DFT results

Y2PSb in P4/mmm was studied in HSE06, where its average volume per atom equals 26 Å3/atom.
B-type scandium sesquioxide in C2/m was studied in rigid-ion Morse (force field), where its average volume per atom equals 12 Å3/atom. Experimentally, Sc2O3 (Ia-3) has a volume of 11.80 Å³/atom (diffraction).
Sr2MnSnO6 in I4/m (under biaxial strain of +2.4% in the (001) plane) was studied in PET-OMat-S (machine-learned potential), where its average volume per atom equals 13 Å3/atom.
Within MACE-MPA-0 (machine-learned potential), Hf2WPt in Fm-3m is found to have an average volume per atom of 18 Å3/atom.
MoIr in Amm2 was studied in r2SCAN, where its average volume per atom equals 15 Å3/atom. When MoIr (Pmma) is measured, the volume is 14.64 Å³/atom (diffraction).
CoNiAg in I4mm was studied in BEEF-vdW, where its average volume per atom equals 14 Å3/atom.
MgTiZn in P4/nmm was studied in MACE-MPA-0 (machine-learned potential) (remark: doubtful: it relaxed to a cell whose proportions differ from the given one's by over 8%), where its average volume per atom equals 18 Å3/atom.
Within PET-OMat-S (machine-learned potential), ZrTiN2 in P4/mmm is found to have an average volume per atom of 11 Å3/atom.
Al4P3As in R3m (at a pressure of 8 GPa) was studied in GFN1-xTB (tight binding), where its average volume per atom equals 20 Å3/atom.
In2PdClBr3 in Amm2 was studied in r2SCAN, where its average volume per atom equals 33 Å3/atom.
Within LDA, Ca2SeTe in P-6m2 is found to have an average volume per atom of 34 Å3/atom.
anatase titanium(IV) oxide (uniaxially strained by +1% along [110]) was studied in PET-MAD-S 1.6 (machine-learned potential), where its average volume per atom equals 11 Å3/atom. Measurements on unstrained TiO2 (I41/amd) find a volume of 11.36 Å³/atom (diffraction).